Simulation summary

## Ba1 Mg2 O8 P2 (No. 147), -1% biaxial strain parallel to (0001)
r2SCAN results
atomic volume: 15.1 Å³ per atom

## Co4 Ir1 Ta1 (No. 216), -0.75% biaxial strain parallel to (001)
LDA results
remark: doubtful
atomic volume: 11.4 Å³ per atom

## Au2 Fe1 In1 (No. 47), +1.5% uniaxial deformation along [100]
r2SCAN results
atomic volume: 17.3 Å³ per atom

## BaPbAu2As2 (P-3m1), +1.6% biaxial strain in the (11-20) plane
PBEsol results
atomic volume: 25.0 Å³ per atom

## hexagonal moly disilicide, -1.5% uniaxial deformation along [0001]
SOGGA11 results
atomic volume: 13.5 Å³ per atom
measured: unstrained MoSi2 (I4/mmm): volume = 13.42 Å³/atom (diffraction)

## Ga1 Li2 Mn1 Se4 (No. 10), ferromagnetic (001) planes stacked antiferromagnetically
PBEsol results
atomic volume: 18.5 Å³ per atom

## Mo1 Se4 Te2 W2 (No. 156)
rev-vdW-DF2 results
atomic volume: 22.8 Å³ per atom

## ordered LaNiSn0.5Si0.5As (No. 99)
WC results
atomic volume: 21.1 Å³ per atom

## C4H12F4O2S2Sn2 (P-1), at 6 GPa
rVV10 results
atomic volume: 9.3 Å³ per atom
measured: C4H12F4O2S2Sn2 (P-1) at ambient pressure: volume = 11.90 Å³/atom (100 K, diffraction)

## Ni2AgSb (P4/mmm)
MS0 results
atomic volume: 14.3 Å³ per atom

## C5H12O4 (No. 82), under 4 GPa pressure
HSE06+D3 results
atomic volume: 6.4 Å³ per atom
measured: C5H12O4 (I-4) at ambient pressure: volume = 7.49 Å³/atom (15 K, diffraction)

## Al1 Au1 Zr1 (No. 74)
EAM (force field) results
atomic volume: 19.3 Å³ per atom

## TaMo2Se2Te4 (P3m1)
rVV10 results
atomic volume: 26.0 Å³ per atom

## cubic double perovskite strontium aluminum tantalate, +2% uniaxial deformation along [110]
PBEsol results
atomic volume: 11.9 Å³ per atom

## Mo2VSi2 (P4/mbm), -1.2% biaxial strain in the (001) plane
r2SCAN results
atomic volume: 13.7 Å³ per atom

## Au1 Ca1 Sc1 (No. 189)
HSE06 results
atomic volume: 24.9 Å³ per atom